α-gallium mononitride / r2SCAN (remark: without LO-TO splitting) / highest zone-center phonon: 696 cm⁻¹; vs experiment: highest zone-centre phonon 692 cm⁻¹ (300 K, inelastic x-ray scattering)
spinel ZnCr2S4 in Fd-3m / HSEsol / calculated least direct gap: 1.59 eV
defect chalcopyrite mercury indium selenide / r2SCAN, corrected for spin-orbit coupling / calculated least direct gap: 0.93 eV; vs experiment: band gap 1.58 eV (experimental column of Table 2)
orthorhombic silicon(IV) selenide, structure from r2SCAN with the rVV10 vdW correction / G0W0 from PBE / calculated least direct gap: 3.53 eV
monoclinic NaCeP2Se6 in P21/c, #14 / PBE / lattice constant a: 12.488 Å / lattice constant b: 7.819 Å / lattice constant c: 11.812 Å / cell angle β: 112.58 degrees
spinel ZnFe2O4 in Fd-3m / vdW-DF2 (remark: in its own antiferromagnetic order) / magnetic moment: 0.00 μB per atom
CsTmZnTe3 in Cmcm / HSE06 / formation energy: -1.28 eV per atom
face-centered cubic elemental lead / PBE+D3 / elastic constant C33: 53.8 GPa / elastic constant C44: 20.3 GPa / elastic constant C66: 20.3 GPa; vs experiment: C44 14.4 GPa (fcc, single crystal, 298 K)
CoF2 in P42/mnm / BEEF-vdW / spin moment of Co: 2.57 μB; vs experiment: ordered moment 2.57 μB (rutile, powder, for Co, neutron diffraction)
orthorhombic CsGdZnTe3 in Cmcm, #63 / r2SCAN+rVV10 (remark: in its own antiferromagnetic order) / magnetic moment: 0.00 μB per atom
Fe3Al2Si3O12 in Ia-3d / BLYP / spin moment of Fe: 3.46 μB
AlB2-type MgB2 in P6/mmm / HSE06+D3 (remark: the same as without the splitting, since it is a metal in HSE06+D3) / highest phonon at Γ with LO-TO splitting: 752 cm⁻¹
triclinic barium zinc diphosphate in P-1, #2 / r2SCANh / formation energy: -2.66 eV per atom
NiCO3 in R-3c / LDA (remark: in its own antiferromagnetic order) / magnetic moment: 0.00 μB per atom
marcasite-type osmium diphosphide / OFR2 / volume: 14.7 Å³ per atom; vs experiment: volume 14.64 Å³/atom (diffraction)
β-brass (CuZn) in Pm-3m, #221 / PBE+D3 / formation energy: -0.10 eV per atom; vs experiment: formation enthalpy -23 kJ/mol
orthorhombic YAu3 in Pmmn, #59 / LDA / lattice constant a: 4.927 Å / lattice constant b: 5.982 Å / lattice constant c: 5.046 Å
V2CAs in P63/mmc / r2SCAN0 / Debye temperature: 699 K; vs experiment: Debye temperature 444 K (211 MAX phase, calorimetric)
U3Si in I4/mcm / RPBE / formation energy: -0.26 eV per atom; vs experiment: formation enthalpy -22 kcal/mol (298 K)
germanium-I / rev-vdW-DF2 / lattice constant a: 5.726 Å; vs experiment: a = 5.658 Å (298 K)
Cu3Mg(OH)6Cl2 in P-3m1 / vdW-DF2 / magnetic moment: 0.06 μB per atom
B2 YIr in Pm-3m / B3LYP / lattice constant a: 3.455 Å; vs experiment: a = 3.4 Å
cubic GdAl2 in Fd-3m, #227 / revPBE+D3 / isotropic shear modulus: 73.2 GPa / isotropic Young's modulus: 170 GPa / isotropic Poisson's ratio: 0.164 / elastic constant C11: 186 GPa / elastic constant C12: 33.6 GPa / elastic constant C13: 33.6 GPa; vs experiment: C11 169.3 GPa (4 K, measured elastic constants), C12 34.92 GPa (4 K, measured elastic constants)
gamma-cuprous iodide in F-43m, #216 / B3LYP / electronic permittivity: 4.80; vs experiment: electronic permittivity 5.5 (zincblende)
B1 caesium hydride / revTPSS / formation energy: -0.23 eV per atom; vs experiment: formation enthalpy -11.92 kcal/mol, or -0.2585 eV/atom (298 K, reaction calorimetry with HCl)
Sr2PbO4-type dicadmium stannate / HSEsol / formation energy: -1.42 eV per atom
cubic scandium(III) oxide in Ia-3, #206 / PBE+D3 / bulk modulus: 174 GPa; vs experiment: bulk modulus 189 GPa (powder, equation of state)
Ba4Ru3O10 in Cmce / revPBE+D3 / lattice constant a: 5.771 Å / lattice constant b: 13.267 Å / lattice constant c: 13.113 Å; vs experiment: a = 5.782, b = 13.279, c = 13.088 Å (300 K, neutron powder diffraction, on the paper's own axes)
orthorhombic strontium gallium sulfide in Fddd, #70 / BLYP / lattice constant a: 12.588 Å / lattice constant b: 21.184 Å / lattice constant c: 21.693 Å; vs experiment: a = 12.222, b = 20.501, c = 20.843 Å (orthorhombic layered, single crystal, 293 K, Fddd setting, single-crystal XRD, on the paper's own axes)
hexagonal Mn2Mo3O8 in P63mc, #186 / r2SCAN / formation energy: -2.09 eV per atom
L12 YbIn3 / HSE06 / volume: 25.7 Å³ per atom; vs experiment: volume 24.60 Å³/atom (diffraction)
orthorhombic cerium monosilicide in Pnma, #62 / revTPSS / spin moment of Ce: 0.60 μB